tetragonal H2Hf, biaxially strained by -1.6% in the (001) plane by DFT-PBEsol -> volume per atom 8 A^3/atom; vs measured: unstrained H2Hf (I4/mmm): volume 8.79 Å³/atom (diffraction)